Calculated properties

At the GGA-PBEsol level, L12 MnPt3 [Pm-3m] shows an elastic modulus C12 of 200.0 GPa, an elastic modulus C44 of 130.1 GPa, a largest atomic spin magnetic moment of 3.693 μB, a Poisson's ratio (Voigt–Reuss–Hill average) of 0.317, a longitudinal wave speed cL in a polycrystal of 4.614 km s⁻¹ and a transverse acoustic velocity vT in polycrystalline form of 2.389 km s⁻¹. Experiment gives it an ordered moment of 3.72 μB (for Mn, Mn site, incompletely ordered alloy, polarized neutron diffraction). At the r²SCAN level, α-Fe shows an elastic modulus C12 of 157.1 GPa, an elastic modulus C44 of 104.4 GPa, a largest atomic spin magnetic moment of 2.806 μB, a Poisson's ratio (Voigt–Reuss–Hill average) of 0.331, a longitudinal wave speed cL in a polycrystal of 5.905 km s⁻¹ and a transverse acoustic velocity vT in polycrystalline form of 2.968 km s⁻¹. Experiment gives it a C12 of 134.7 GPa (α, single crystal), a C44 of 116.6 GPa (α), an ordered moment of 2.2 μB (for Fe, neutron scattering), a Poisson's ratio of 0.28 (α, bcc), a longitudinal speed of sound of 5.95 km/s (polycrystal, 295 K) and a transverse speed of sound of 3220 m/s, or 3.22 km/s. At the r²SCAN level, L21 VMn2Si (remark: doubtful) shows an elastic modulus C12 of 96.63 GPa, an elastic modulus C44 of 122.8 GPa, a largest atomic spin magnetic moment of 3.274 μB, a Poisson's ratio (Voigt–Reuss–Hill average) of 0.286, a longitudinal wave speed cL in a polycrystal of 5.382 km s⁻¹ and a transverse acoustic velocity vT in polycrystalline form of 2.947 km s⁻¹. According to GGA-PBEsol, MnPtSb [F-43m] has an elastic modulus C12 of 116.6 GPa, an elastic modulus C44 of 41.92 GPa, a largest atomic spin magnetic moment of 3.779 μB, a Poisson's ratio (Voigt–Reuss–Hill average) of 0.388, a longitudinal wave speed cL in a polycrystal of 4.025 km s⁻¹ and a transverse acoustic velocity vT in polycrystalline form of 1.723 km s⁻¹. In experiments on MnPtSb (F-43m), the ordered moment is 4.02 μB (for Mn, XMCD sum rules). At the GGA-PBE level, Co2Au [I4/mmm] shows an elastic modulus C12 of 113.7 GPa, an elastic modulus C13 of 146.8 GPa, an elastic modulus C33 of 197.7 GPa, an elastic modulus C44 of 81.23 GPa, a largest atomic spin magnetic moment of 1.771 μB and a Poisson's ratio (Voigt–Reuss–Hill average) of 0.343. At the GGA-PBE level, tau-AlMn [P4/mmm] shows an elastic modulus C12 of 42.63 GPa, an elastic modulus C13 of 102.0 GPa, an elastic modulus C33 of 145.9 GPa, an elastic modulus C44 of 122.0 GPa, a largest atomic spin magnetic moment of 2.369 μB and a Poisson's ratio (Voigt–Reuss–Hill average) of 0.238. Experiment gives AlMn (τ, P4/mmm) an ordered moment of 1.94 μB (for Mn). According to GGA-PBEsol, Ni [Fm-3m] has an elastic modulus C12 of 179.5 GPa, an elastic modulus C44 of 151.1 GPa, a largest atomic spin magnetic moment of 0.701 μB, a Poisson's ratio (Voigt–Reuss–Hill average) of 0.290, a longitudinal wave speed cL in a polycrystal of 6.291 km s⁻¹ and a transverse acoustic velocity vT in polycrystalline form of 3.421 km s⁻¹. Experimentally, Ni (Fm-3m) has a C12 of 147.3 GPa (cubic, single crystal, 298 K), a C44 of 125 GPa (fcc), an ordered moment of 0.6 μB (fcc, for Ni, 0 K, neutron diffraction), a Poisson's ratio of 0.31 (fcc, 298 K), a longitudinal speed of sound of 6030 m/s and a transverse speed of sound of 3080 m/s (fcc). At the GGA-PBEsol level, B2 FeCo [Pm-3m] shows an elastic modulus C12 of 177.8 GPa, an elastic modulus C44 of 143.7 GPa, a largest atomic spin magnetic moment of 2.714 μB, a Poisson's ratio (Voigt–Reuss–Hill average) of 0.301, a longitudinal wave speed cL in a polycrystal of 6.318 km s⁻¹ and a transverse acoustic velocity vT in polycrystalline form of 3.370 km s⁻¹. In the lab, it shows an ordered moment of 3 μB (CuZn type, for Fe, ordered state). At the r²SCAN level, awaruite (FeNi3) shows an elastic modulus C12 of 168.2 GPa, an elastic modulus C44 of 146.8 GPa, a largest atomic spin magnetic moment of 3.156 μB, a Poisson's ratio (Voigt–Reuss–Hill average) of 0.284, a longitudinal wave speed cL in a polycrystal of 6.350 km s⁻¹ and a transverse acoustic velocity vT in polycrystalline form of 3.485 km s⁻¹. Experimentally, it has a C12 of 148 GPa (298 K), a C44 of 124 GPa (298 K) and an ordered moment of 2.97 μB (Cu3Au type, for Fe, ordered, neutron diffraction). At the GGA-PBEsol level, NiCu2 [Fm-3m] (remark: doubtful) shows an elastic modulus C12 of 133.8 GPa, a Poisson's ratio (Voigt–Reuss–Hill average) of 0.472 and a longitudinal wave speed cL in a polycrystal of 4.316 km s⁻¹. According to GGA-PBE, VPd3 [Pm-3m] (remark: not the ground state) has an elastic modulus C12 of 142.9 GPa, an elastic modulus C44 of 109.4 GPa, a largest atomic spin magnetic moment of 1.402 μB, a free-carrier plasma energy averaged over all directions of 4.162 eV, an orientationally averaged ρλ figure of merit of 8.863 10⁻¹⁶ Ω m² and a Poisson's ratio (Voigt–Reuss–Hill average) of 0.299. At the GGA-PBE level, MnCd [Pm-3m] (remark: not the ground state) shows an elastic modulus C12 of 70.99 GPa, an elastic modulus C44 of 67.24 GPa, a largest atomic spin magnetic moment of 3.591 μB and a Poisson's ratio (Voigt–Reuss–Hill average) of 0.354. At the GGA-PBEsol level, AgTiCo6C2 [P4/mmm] shows an elastic modulus C12 of 150.7 GPa, an elastic modulus C13 of 155.0 GPa, an elastic modulus C33 of 402.6 GPa and an elastic modulus C44 of 77.49 GPa. At the GGA-PBE level, ScN [F-43m] (on the lattice of GaN) shows an elastic modulus C12 of 293.4 GPa and an elastic modulus C44 of 41.73 GPa. At the LAK level, Co [Fm-3m] shows an elastic modulus C12 of 155.7 GPa, an elastic modulus C44 of 156.1 GPa and a largest atomic spin magnetic moment of 1.987 μB. As measured, Co (Fm-3m) has a C12 of 160 GPa (298 K) and a C44 of 92 GPa (298 K). As measured, Co (cubic close-packed (fcc), nanocrystalline, Fm-3m) has an ordered moment of 1.8 μB (film, 21.6 nm, for Co, 300 K, SQUID magnetometry). According to GGA-PBE, NaCl-type NdS has an elastic modulus C12 of 17.49 GPa, an elastic modulus C44 of 23.01 GPa, a largest atomic spin magnetic moment of 3.204 μB, a Poisson's ratio (Voigt–Reuss–Hill average) of 0.264, a longitudinal wave speed cL in a polycrystal of 4.421 km s⁻¹ and a transverse acoustic velocity vT in polycrystalline form of 2.503 km s⁻¹. At the GGA-PBE level, W2CoSi [F-43m] shows an elastic modulus C12 of 218.0 GPa, an elastic modulus C44 of 72.96 GPa, a largest atomic spin magnetic moment of 0.846 μB, a Poisson's ratio (Voigt–Reuss–Hill average) of 0.393, a longitudinal wave speed cL in a polycrystal of 4.843 km s⁻¹ and a transverse acoustic velocity vT in polycrystalline form of 2.033 km s⁻¹. According to optB86b-vdW, MnCo [Pm-3m] has an elastic modulus C12 of 158.6 GPa, an elastic modulus C44 of 134.0 GPa, a largest atomic spin magnetic moment of 2.747 μB, a Poisson's ratio (Voigt–Reuss–Hill average) of 0.281, a longitudinal wave speed cL in a polycrystal of 6.510 km s⁻¹ and a transverse acoustic velocity vT in polycrystalline form of 3.592 km s⁻¹. At the GGA-PBE level, VNiSi [F-43m] (on the lattice of TaNiSi) shows an elastic modulus C12 of 76.14 GPa, an elastic modulus C44 of 71.39 GPa, a largest atomic spin magnetic moment of 0.925 μB, a Poisson's ratio (Voigt–Reuss–Hill average) of 0.267, a longitudinal wave speed cL in a polycrystal of 5.969 km s⁻¹ and a transverse acoustic velocity vT in polycrystalline form of 3.365 km s⁻¹. According to GGA-PBE, AgCo2 [P-3m1] has an elastic modulus C12 of 111.4 GPa, an elastic modulus C13 of 77.91 GPa, an elastic modulus C33 of 238.0 GPa, an elastic modulus C44 of 44.42 GPa, a largest atomic spin magnetic moment of 1.721 μB and a Poisson's ratio (Voigt–Reuss–Hill average) of 0.312. At the GGA-PBEsol level, ZnMn [Pm-3m] shows an elastic modulus C12 of 129.8 GPa, an elastic modulus C44 of 122.3 GPa, a largest atomic spin magnetic moment of 2.787 μB, a free-carrier plasma energy averaged over all directions of 4.053 eV, an orientationally averaged ρλ figure of merit of 14.46 10⁻¹⁶ Ω m² and a Poisson's ratio (Voigt–Reuss–Hill average) of 0.346. When Mn0.50Zn0.50 (alloy, β1, CsCl type, Pm-3m) is measured, the ordered moment is 3.4 μB (for Mn, canted, total Mn moment, neutron diffraction). According to r2SCAN+rVV10, gamma′-WCo3 has an elastic modulus C12 of 228.0 GPa, an elastic modulus C44 of 218.3 GPa, a largest atomic spin magnetic moment of 0.475 μB, a Poisson's ratio (Voigt–Reuss–Hill average) of 0.267, a longitudinal wave speed cL in a polycrystal of 6.280 km s⁻¹ and a transverse acoustic velocity vT in polycrystalline form of 3.541 km s⁻¹. At the GGA-PBE level, Co2FeCd [Fm-3m] shows an elastic modulus C12 of 137.5 GPa, an elastic modulus C44 of 79.60 GPa, a largest atomic spin magnetic moment of 2.761 μB and a Poisson's ratio (Voigt–Reuss–Hill average) of 0.368. According to GGA-PBEsol, L12 Pd3Fe [Pm-3m] has an elastic modulus C12 of 167.5 GPa, an elastic modulus C44 of 108.3 GPa, a largest atomic spin magnetic moment of 3.248 μB, a Poisson's ratio (Voigt–Reuss–Hill average) of 0.327, a longitudinal wave speed cL in a polycrystal of 5.223 km s⁻¹ and a transverse acoustic velocity vT in polycrystalline form of 2.649 km s⁻¹. When it is measured, the C44 is 90 GPa (L12 ordered (Cu3Au type), 80 K) and the ordered moment is 2.86 μB (for Fe, ordered alloy, neutron diffraction).